Crystal; Symmetry; Case; experimental value; Functional; Remark; Result
orthorhombic CoF6Hf; Cmme; -; -; PBE+U; -; enthalpy of formation -3.4 eV per atom
Cr5FeSe3Te3; P3m1; -1% biaxial strain in the (0001) plane; -; PET-OMat-S (machine-learned potential); -; mean atomic volume 21 Å3/atom
tetragonal Nb3Ru4Ti; P4/mmm; (001) plane strained biaxially by -3.6%; -; AM05; -; DOS within ~0.2 eV of E_F 1.014 states/eV per atom
hexagonal silicon carbide (SiC); P63/mmc; -; -; r2SCAN meta-GGA; doubtful: it includes the strain energy of another functional's geometry; relative energy vs. the P63mc polymorph 888.9 meV per atom
CoRu; P2/m; -; -; DFT (PBEsol); -; average distance from the Ru site to its 12 nearest neighbors 2.555 angstrom
orthorhombic Al2AsB4P5; Pmm2; -; -; PET-MAD-S 1.6 (machine-learned potential); without LO-TO splitting; maximum zone-center phonon frequency (no LO-TO splitting) 755 cm⁻¹
Sn3S2Se; I4/mmm; -; -; SevenNet-0 (machine-learned potential); -; mean atomic volume 26 Å3/atom
tetragonal MgO2Zn; P4/mmm; -1.6% uniaxial strain parallel to [110]; -; DFT (PBE); -; "cell parameter a 3.025 angstrom; unit-cell parameter c 4.312 angstrom; ρ 5.123 g cm⁻³; nearest-neighbor distance averaged over all atoms 2.115 angstrom; minimum first-shell distance around Zn 2.115 angstrom; largest Zn–ligand distance in the first coordination shell 2.162 angstrom"
cubic aluminum nitride; F-43m; -; AlN (F-43m): highest zone-centre phonon 646 cm⁻¹ (film, infrared spectroscopic ellipsometry); PBE+D4; without LO-TO splitting; maximum zone-center phonon frequency (no LO-TO splitting) 658 cm⁻¹
trigonal C4HfSi3; P3m1; -; -; RPBE; doubtful: it includes the strain energy of another functional's geometry; enthalpy of formation -0.1 eV per atom
monoclinic Co4MnP4W3; Pm; (010) plane strained biaxially by +1.6%; -; DFT (PBEsol); -; total magnetic moment per atom 0.3 μ_B/atom
Ni3Cu3Sn2; Pmm2; +2.4% uniaxial strain along [001]; -; RPBE; -; DOS within ~0.2 eV of E_F 0.580 states/eV per atom
trigonal Pb3Se2Te; P-3m1; (0001) plane strained biaxially by -0.75%; -; GFN1-xTB (tight binding); -; lowest Γ-point phonon frequency excluding acoustic modes (imaginary reported as negative) -54.05 cm⁻¹
rhombohedral CoTi; R-3m; -; CoTi (Pm-3m): formation enthalpy -82.6 kJ/mol, or -0.428 eV/atom (298 K, direct synthesis calorimetry); DFT (PBEsol); -; enthalpy of formation -0.1 eV per atom
trigonal Bi4Nb2SeTe5; P3m1; with the lattice vectors of Bi4Sb2Te5Se; -; PBE+D3(BJ); -; "nearest-neighbor distance averaged over all atoms 3.003 angstrom; d_avg (Nb site to first-shell neighbours) 2.920 angstrom"
tetragonal ClNi2P; P-4m2; (001) plane strained biaxially by +1%; -; WC; -; "energy relative to the unstrained structure 1.195 meV per atom; half-trace of the in-plane stress tensor (compression negative) 1.425 GPa"